Simulation summary

SnPt2SSe5 (P3m1), -2.4% biaxial strain in the (0001) plane / HSE06+D3 (remark: doubtful) / theoretical electronic band gap: 0.99 eV
body-centered cubic vanadium, +1.5% uniaxial strain along [111] / DFT (r2SCAN) / cell volume per atom: 13.3 A^3/atom [measured: unstrained V (Im-3m): volume = 13.83 Å³/atom (diffraction)]